Calculated properties

Calculations on monoclinic Tl2SnS3 (space group P2_1/m) with G0W0 with spin-orbit coupling yield a computed bandgap energy of 1.29 eV. When Tl2SnS3 (C2/m) is measured, the band gap is 1.44 eV (indirect).
With DFT (r2SCAN), we obtain for cubic MgNi3H4 (space group Pm-3m) a computed bandgap energy of 0.00 eV.
Calculations on rhombohedral LaLuAl2O6 (space group R32) with hybrid DFT (HSE06) yield a computed bandgap energy of 6.63 eV.
With hybrid DFT (HSE06), we obtain for orthorhombic CsRbP3 (space group Fmmm) a computed bandgap energy of 1.37 eV.
Calculations on monoclinic Na(HF)2F·H2O (space group C2) with r2SCAN+rVV10 yield a computed bandgap energy of 6.60 eV.
Calculations on Mg2CO4 (space group Fd-3m) with DD-r2SCANH yield a computed bandgap energy of 7.13 eV.
With r2SCAN+U, we obtain for monoclinic Sr2Co(BO3)2 (space group C2/m) a computed bandgap energy of 3.54 eV. In the lab, Sr2Co(BO3)2 (C2/m) shows a band gap of 3.5 eV (powder, UV-vis diffuse reflectance).
With DFT (r2SCAN), we obtain for hexagonal HfMnSb (space group P6_3/mmc) a computed bandgap energy of 0.00 eV.